Simulation summary

formula  space group  system  theory  remark  formation energy [eV atom⁻¹]  experiment
alpha-silver orthovanadate  -  -  r²SCAN  -  -1.26  -
cubic CaMn7O12  Im-3, no. 204  -  r2SCAN+U  -  -2.16  -
CuxAg1−xCrSe2 (x = 0.5)  R3m, no. 160  random mixed crystal  r²SCAN  -  -0.56  -
beta′-arsenic(III) telluride  -  -  r2SCAN+rVV10  -  0.01  As2Te3 (monoclinic, C2/m): formation enthalpy -37.7 kJ/mol (298.15 K)
La2GeAt2  P-3m1  -  r2SCAN+rVV10  -  -1.34  -
tetragonal MgCd3Te4  I-42m, no. 121  -  r2SCAN+rVV10  -  -0.64  -
NbxMo1−xPt (x = 0.75)  Pmma, no. 51  random mixed crystal  r²SCAN  -  -0.62  -
HfxZn1−xRh (x = 0.733)  Pm-3m, no. 221  random mixed crystal  r²SCAN  The cell didn't keep the structure that is given, since it was strained by 7%, so its values are those of a distorted form  -0.86  -
orthorhombic Sc4Se3S  Cmmm, no. 65  -  r²SCAN  -  -1.89  -
orthorhombic Y2Cu2O5  Pna2_1, no. 33  -  r²SCAN  -  -2.46  formation enthalpy -2210 kJ/mol (powder, 298.15 K)
C6H5O7PSSn2  P-1  -  r2SCAN+rVV10  -  -0.85  -
monoclinic Ag3InBr8  C2/m, no. 12  -  r2SCAN+rVV10  -  -0.55  -
orthorhombic CaV3O7  Pnma, no. 62  -  r2SCAN+U  -  -2.72  -
hexagonal Mo15S19  P6_3/m, no. 176  -  r²SCAN  -  -0.75  -
AgInxGa1−xTe2 (x = 0.9)  I-42d, no. 122  random mixed crystal  r2SCAN+rVV10  -  -0.32  -
Zr2InN0.75C0.25  P6_3/mmc, no. 194  random mixed crystal  r²SCAN  -  -1.14  -